KAuI4 (P21/c): theory against experiment

Volume
- calculated, HSE06 hybrid DFT: 42.96 Å³/atom
- calculated, DFT (PBEsol): 38.09 Å³/atom
- calculated, r2SCAN meta-GGA: 40.92 Å³/atom
- calculated, r2SCAN+rVV10: 38.55 Å³/atom
- calculated, PET-OMAD-S (machine-learned potential): 38.28 Å³/atom
- expt.: 38.89 Å³/atom (diffraction)